According to PBE, ZrWN$_2$ in P$\bar{3}$m1, no. 164 has a volume per atom of 11.2 Å3/atom.

At the r²SCAN level, TiMoCo$_6$ in P$\bar{6}$m2, no. 187 shows an enthalpy of formation of 0.01 eV per atom.

At the PBE level, Ti$_2$V$_2$AlN$_3$ in P6$_3$mc, no. 186 (at 8 GPa) shows a volume per atom of 10.5 Å3/atom.

According to PBEsol, Mg2Pd3O8 in P63mc has a shear modulus (VRH average) of 52.92 GPa, a Hill-averaged Young's modulus of 140.5 GPa, a C$_{11}$ of 272.3 GPa, a C$_{12}$ of 134.1 GPa and a C$_{13}$ of 91.70 GPa.

According to HSE06, zinc blende SiGe (+1.5% biaxial strain in the (001) plane, other dimensions held) has a computed direct gap E$_g$,dir of 1.781 eV.

According to revPBE+D3, Cd$_3$HgSTe$_3$ in Imm2, no. 44 has a CBM effective mass of 0.07 mₑ.

At the PBEsol level, Sr$_2$HfTiO$_6$ in I4/m, no. 87 (+1.2% biaxial strain in the (001) plane) shows an ε$_{zz}$ (z normal to the (001) plane) of -0.700 %.

At the PET-OMAD-S (machine-learned potential) level, Pb6C5Ge in Pmm2 shows an enthalpy of formation of 1.34 eV per atom.

According to LDA, Cu$_2$TaNbS$_6$ in Pmc2$_1$, no. 26 (remark: doubtful: it includes the strain energy of another functional's geometry) has an enthalpy of formation of -0.86 eV per atom.

At the WC level, CdHgPBr in Pmm2, no. 25 (at 4 GPa) shows a computed VBM–CBM gap of 1.14 eV.

According to RPBE+D3(BJ), Al3PAs2 in Cmc21 has a computed VBM–CBM gap of 1.96 eV.

At the PBE level, matlockite (PbFCl) in P4/nmm, no. 129 shows a computed VBM–CBM gap of 3.46 eV. In the lab, PbFCl (P4/nmm) shows a band gap of 5.2 eV (single crystal, reflection spectroscopy).